We ran DFT-HSE06 on AuScS$_2$ (#166) and found that its theoretical direct gap E$_g$^dir is 3.12 eV, its crystal density is 5.53 g/cm³ and its energy relative to competing phases is 15 meV atom⁻¹.
When Mg$_2$VO$_3$ (#71) is calculated with DFT-HSE06, the theoretical direct gap E$_g$^dir is 3.36 eV, the crystal density is 4.30 g/cm³ and the energy relative to competing phases is 0 meV atom⁻¹.
We ran DFT-HSE06 on BaBi2Ru8O24 (R-3) and found that its theoretical direct gap E$_g$^dir is 1.98 eV.
When LiPrSi2O6 (C2/c) is calculated with DFT-HSE06 (remark: 4f levels left out), the theoretical direct gap E$_g$^dir is 6.63 eV.
We ran r2SCANh on NbPtAl (F-43m) and found that its theoretical direct gap E$_g$^dir is 0.73 eV, its bandgap calculated with spin–orbit coupling (SOC) is 0.54 eV, its crystal density is 9.54 g/cm³ and its energy relative to competing phases is 11 meV atom⁻¹.
When CaSi$_2$B$_2$O$_8$ (#62) is calculated with DFT-HSE06, the theoretical direct gap E$_g$^dir is 7.68 eV.
We ran DFT-HSE06 on CaPbW$_2$O$_8$ (#82) and found that its theoretical direct gap E$_g$^dir is 4.87 eV and its bandgap calculated with spin–orbit coupling (SOC) is 4.29 eV.
When CaF$_2$ (calcium difluoride) (#136) (spin-paired calculation) is calculated with r2SCAN+rVV10, the theoretical direct gap E$_g$^dir is 7.53 eV. Measurements on CaF2 (Fm-3m) find a smallest direct gap of 12.1 eV (far-UV reflectance).
When tetragonal BaO2 (I4/mmm) is calculated with r2SCAN+rVV10, the theoretical direct gap E$_g$^dir is 2.63 eV.
We ran DFT-HSE06 on K$_5$DyO$_4$ (#59) (remark: 4f levels left out) and found that its theoretical direct gap E$_g$^dir is 3.46 eV and its bandgap calculated with spin–orbit coupling (SOC) is 3.43 eV.
We ran DFT-HSE06 on Ag$_4$CuAl$_2$F$_{12}$ (#2) and found that its theoretical direct gap E$_g$^dir is 3.49 eV and its bandgap calculated with spin–orbit coupling (SOC) is 3.40 eV.
We ran DFT-HSE06 on CsBiMgTeO$_6$ (#149) and found that its theoretical direct gap E$_g$^dir is 4.18 eV.
When AlWO4F (C2/c) is calculated with DFT-HSE06, the theoretical direct gap E$_g$^dir is 6.16 eV and the bandgap calculated with spin–orbit coupling (SOC) is 5.91 eV.
We ran DFT-HSE06 on Co$_2$Cr$_3$O$_{12}$ (#198) and found that its theoretical direct gap E$_g$^dir is 3.07 eV.
When Zn$_7$Ge(SH)$_8$Cl$_8$ (#1) is calculated with DFT-HSE06, the theoretical direct gap E$_g$^dir is 4.42 eV and the bandgap calculated with spin–orbit coupling (SOC) is 4.41 eV.
We ran DFT-r2SCAN on CaHg$_2$O$_2$ (#36) and found that its theoretical direct gap E$_g$^dir is 2.21 eV.
We ran DFT-HSE06 on K$_2$CuAsS$_4$ (#82) and found that its theoretical direct gap E$_g$^dir is 2.57 eV, its bandgap calculated with spin–orbit coupling (SOC) is 2.56 eV, its crystal density is 2.85 g/cm³ and its energy relative to competing phases is 11 meV atom⁻¹.
We ran DFT-HSE06 on YWN$_3$ (#45) and found that its theoretical direct gap E$_g$^dir is 2.27 eV.
We ran DFT-HSE06 on Ca$_{16}$Si$_3$Sb$_2$Te$_7$ (#1) and found that its theoretical direct gap E$_g$^dir is 1.69 eV and its bandgap calculated with spin–orbit coupling (SOC) is 1.53 eV.
We ran DFT-HSE06 on AcGaO$_3$ (#167) and found that its theoretical direct gap E$_g$^dir is 5.04 eV, its crystal density is 9.35 g/cm³ and its energy relative to competing phases is -10 meV atom⁻¹.
We ran DFT-HSE06 on LiZn$_2$InTe$_4$ (#17) and found that its theoretical direct gap E$_g$^dir is 1.89 eV.
When Ge$_6$AsN$_7$ (#159) is calculated with DFT-HSE06, the theoretical direct gap E$_g$^dir is 2.77 eV, the bandgap calculated with spin–orbit coupling (SOC) is 2.74 eV, the crystal density is 5.53 g/cm³ and the energy relative to competing phases is 121 meV atom⁻¹.
We ran DFT-HSE06 on Zn$_3$Mo$_2$O$_9$ (#11) and found that its theoretical direct gap E$_g$^dir is 4.58 eV and its bandgap calculated with spin–orbit coupling (SOC) is 4.49 eV.
We ran DFT-HSE06 on BaSr2Si3N6 (P21/c) and found that its theoretical direct gap E$_g$^dir is 4.11 eV.
We ran HSE06+D3 on TeS$_2$ (tellurium disulfide) (#166) and found that its theoretical direct gap E$_g$^dir is 0.79 eV, its bandgap calculated with spin–orbit coupling (SOC) is 0.62 eV, its crystal density is 4.52 g/cm³ and its energy relative to competing phases is 140 meV atom⁻¹.
When Sr$_3$In$_2$Ge$_3$O$_{12}$ (#230) is calculated with DFT-HSE06, the theoretical direct gap E$_g$^dir is 4.52 eV.
We ran r2SCAN0 on Ba$_4$ZrO$_6$ (#167) and found that its theoretical direct gap E$_g$^dir is 5.52 eV, its crystal density is 6.12 g/cm³ and its energy relative to competing phases is 57 meV atom⁻¹.
We ran DFT-HSE06 on KHfON (#129) and found that its theoretical direct gap E$_g$^dir is 3.35 eV.
We ran DFT-HSE06 on Na$_3$Cd$_2$SbO$_6$ (#12) and found that its theoretical direct gap E$_g$^dir is 3.28 eV.
When MgAlVO$_4$ (#74) is calculated with DFT-r2SCAN, the theoretical direct gap E$_g$^dir is 0.76 eV.
When InAs$_3$O$_9$ (#188) is calculated with DFT-HSE06, the theoretical direct gap E$_g$^dir is 4.71 eV and the bandgap calculated with spin–orbit coupling (SOC) is 4.53 eV.
When NdTbGaAlO$_6$ (#4) is calculated with DFT-HSE06 (remark: 4f levels left out), the theoretical direct gap E$_g$^dir is 6.85 eV.